First-principles data

[EV93] PbO (plumbous oxide) [No. 62]: computed minimum direct band gap = 2.219 eV; vs experiment: PbO (P4/nmm): smallest direct gap = 2.84 eV (300 K, optical absorption)
[PBEsol+D3(BJ)] Al3As2P [No. 44]: harmonic average of the effective mass of holes over crystal directions = 0.273 mₑ
[vdW-DF-cx] Cu5InSn2 [No. 38]: computed energy gap = 0.0 eV
[r2SCAN] wurtzite CdTe [P63mc], -1% uniaxial strain along [0001] (remark: without LO-TO splitting): highest optical phonon frequency at Γ = 145 cm-1; vs experiment: unstrained CdTe (F-43m): highest zone-centre phonon = 141 cm⁻¹ (Raman scattering)
[HSE06] Sc4S3O4 [Amm2]: max. Γ phonon freq. (computed cell) = 609.8 cm-1
[HSE06] Al6Fe4IrRu [No. 139]: density of states N(E) averaged over approximately EF ± 0.4 eV = 0.294 states/eV per atom, electron spin polarization in an energy window around EF = -32.00 %, largest local spin magnetic moment μ_spin = 2.756 μ_B
[r2SCAN] scheelite-type LuVO4 [I41/a], at 5 GPa (remark: without LO-TO splitting): highest optical phonon frequency at Γ = 859 cm-1; vs experiment: LuVO4 (I41/a) at ambient pressure: highest zone-centre phonon = 830 cm⁻¹ (Raman)
[PBEsol] Cr [Pm-3n]: atomic volume = 11 Å3/atom; vs experiment: Cr (Im-3m): volume = 11.99 Å³/atom (diffraction)
[PET-OMat-S (machine-learned potential)] AsCa2Na2P [No. 115]: single-crystal elastic constant C44 = 20.13 GPa, isotropic Poisson ratio (VRH) = 0.227, isotropic aggregate VP = 5.220 km/s, polycrystalline shear wave velocity = 3.101 km/s, θD from elastic constants = 340.6 K
[PBEsol+DMFT] MnCoTe [F-43m], -3% uniaxial strain along [111]: maximum long-time d-shell magnetic moment in the paramagnetic phase = 3.675 μ_B, maximum instantaneous local moment of a d shell = 3.797 μ_B
[PBEsol] OII-hafnium dioxide, -2% [010] uniaxial strain: atomic volume = 10 Å3/atom; vs experiment: unstrained HfO2 (P21/c): volume = 11.53 Å³/atom (diffraction)
[r2SCAN] Cu4HfSc6Zr [No. 139]: density of states N(E) averaged over approximately EF ± 0.4 eV = 0.907 states/eV per atom, max. Γ phonon freq. (computed cell) = 246.2 cm-1, enthalpy of mixing ΔH_mix from the P4/mmm end members Sc3HfCu2 and Sc3ZrCu2 = -0.076 meV atom⁻¹
[PET-OMat-S (machine-learned potential)] OsGaTl [I4mm]: single-crystal elastic constant C44 = 28.98 GPa, isotropic Poisson ratio (VRH) = 0.299, isotropic aggregate VP = 3.132 km/s, polycrystalline shear wave velocity = 1.676 km/s, θD from elastic constants = 210.9 K
[GAM] Hf3NbN4 [Pmm2]: density of states N(E) averaged over approximately EF ± 0.2 eV = 0.618 states/eV per atom
[r²SCAN+D3(BJ)-ATM] Ba2V3O9 [P21], +2.25% uniaxial strain along [001]: atomic volume = 15 Å3/atom; vs experiment: unstrained Ba2V3O9 (P21): volume = 14.70 Å³/atom (diffraction)
[rVV10] tetradymite Bi2STe2, -2% [11-20] uniaxial strain: softest optical mode frequency at q = 0 (negative if unstable) = 35.18 cm-1
[r2SCAN] Sr2NCl (strontium nitride chloride) [No. 166]: theoretical density = 4.051 g/cm^3, average nearest-neighbor distance ⟨dNN⟩ = 2.743 Å, unit-cell edge length a = 3.889 Å, lattice constant c = 21.10 Å, average distance from the Sr site to its 3 nearest neighbors = 2.615 Å; vs experiment: a = 3.889, c = 20.898 Å (diffraction)
[r2SCAN] tetragonal yttrium disilicide, biaxial ε∥ = +1.5%, (110) plane: lattice strain Δd/d0 of the (110) planes = -0.973 %
[PBEsol] As6BGaIn4 [No. 21]: θD from elastic constants = 272.4 K
[MS0] Zr2P2O [C2/m]: density of states N(E) averaged over approximately EF ± 0.2 eV = 0.139 states/eV per atom
[r2SCAN] Cd2Hg2ZnTe5 [R3m]: softest optical mode frequency at q = 0 (negative if unstable) = 17.22 cm-1
[PBEsol] InGa4Sb2As3 [R3m]: incompressibility = 56 GPa
[LDA] FrK2O4Ta [No. 121]: atomic volume = 20 Å3/atom
[PBEsol] Si5Sn [No. 119], +3% [001] uniaxial strain: atomic volume = 22 Å3/atom
[rev-vdW-DF2] Nb2S2Se4Ta [No. 156] (remark: doubtful: it includes the strain energy of another functional's geometry): formation energy = -0.9 eV per atom
[WC] BaIO6RbSr [No. 146] (remark: doubtful): harmonic average of the effective mass of holes over crystal directions = 3.198 mₑ
[PBEsol] NbRu2Ti [No. 225]: incompressibility = 246 GPa
[r2SCAN] Cd3Mg2S4Se [No. 44], biaxial ε∥ = +1.5%, (001) plane: atomic volume = 25 Å3/atom
[HSE06] C4Co4Lu3Y [No. 121] (remark: doubtful): atomic volume = 15 Å3/atom
[r²SCAN-L] α-dilithium oxide: atomic volume = 8 Å3/atom; vs experiment: volume = 8.22 Å³/atom (diffraction)
[HSEsol+SOC] CGeSi2 [No. 156], biaxial ε∥ = +1.6%, (0001) plane: computed energy gap = 0.0 eV
[PET-OMAD-S (machine-learned potential)] AsInSeZn [No. 160] (remark: without LO-TO splitting): highest optical phonon frequency at Γ = 232 cm-1